{"compound": "intermetallic CaInSn", "space_group": "P6₃/mmc", "system": "under 1.5 GPa pressure", "method": "DFT-r2SCAN", "atomic volume [Å³/atom]": 26}
{"compound": "intermetallic AgCrRh₂", "space_group": "P4/mmm", "method": "PET-OMat-S (machine-learned potential)", "lowest zone-center optical phonon frequency (negative if imaginary) [cm⁻¹]": 90.17}
{"compound": "Cu₂InGaS₄ (copper indium gallium sulfide)", "space_group": "I-42m", "system": "under 3 GPa pressure", "method": "DFT-r2SCAN", "directionally averaged hole effective mass (harmonic mean) [m0]": 0.383}
{"compound": "AlHf₂NbO₈ (aluminum hafnium niobium oxide)", "space_group": "I-4m2", "system": "-2.4% biaxial (001) strain at constant perpendicular cell length", "method": "DFT-HSE06", "mean nearest-neighbour (NN) spacing [angstrom]": 1.813, "shortest O–neighbor distance in the first coordination shell [angstrom]": 1.740, "largest O–ligand distance in the first coordination shell [angstrom]": 1.796}
{"compound": "PbCdZn₂Se₄ (lead cadmium zinc selenide)", "space_group": "P3m1", "method": "DFT-r2SCAN", "directionally averaged hole effective mass (harmonic mean) [m0]": 0.679}
{"compound": "Sr2LuBiO6", "space_group": "C2/m", "method": "DFT-r2SCAN", "ρ_calc [g/cm^3]": 7.416, "mean nearest-neighbour (NN) spacing [angstrom]": 2.192, "lattice parameter along the a axis [angstrom]": 10.20, "lattice constant b [angstrom]": 5.922, "c [angstrom]": 5.948, "lattice angle β of the conventional cell [deg]": 125.3}
{"compound": "CdS (cadmium sulfide)", "space_group": "R3m", "system": "under 4.5 GPa pressure", "method": "r2SCANh", "theoretical smallest direct gap [eV]": 2.346, "measured": "CdS (P63mc) at ambient pressure: band gap = 2.58 eV (at 1.3 K)"}
{"compound": "intermetallic PtNi₈", "space_group": "I4/mmm", "method": "DFT-HSE06", "theoretical bandgap energy [eV]": 0.0}
{"compound": "In2NAs", "space_group": "R3m", "method": "vdW-DF-cx", "atomic volume [Å³/atom]": 22}
{"compound": "LuTaN2O", "space_group": "P4mm", "system": "at 10 GPa", "method": "DFT-HSE06", "incompressibility [GPa]": 188}
{"compound": "Ba₂MnTeO₆", "space_group": "Fm-3m", "method": "WC", "net magnetic moment μ [μB/atom]": 0.5}
{"compound": "intermetallic Ni₂AuAl₄", "space_group": "R-3m", "system": "lattice parameters set to Ni₂CuAl₄ values", "method": "DFT-PBEsol", "theoretical bandgap energy [eV]": 0.0}
{"compound": "BaSrZr₂O₆ (barium strontium zirconium oxide)", "space_group": "Imm2", "method": "rSCAN", "remark": "doubtful", "directionally averaged hole effective mass (harmonic mean) [m0]": 2.392}
{"compound": "intermetallic FeNi₅", "space_group": "P4/mmm", "method": "DFT-PBEsol", "atomic volume [Å³/atom]": 11}
{"compound": "In3Se", "space_group": "Imm2", "method": "DFT-HSE06", "theoretical bandgap energy [eV]": 0.0}
{"compound": "In5AlP5Sb", "space_group": "Pmm2", "system": "+1% uniaxial strain along [100]", "method": "DFT-r2SCAN", "lattice parameter along the a axis [angstrom]": 4.240, "lattice constant b [angstrom]": 4.198, "c [angstrom]": 17.70, "ρ_calc [g/cm^3]": 4.627, "mean nearest-neighbour (NN) spacing [angstrom]": 2.547, "shortest Al–neighbor distance in the first coordination shell [angstrom]": 2.426}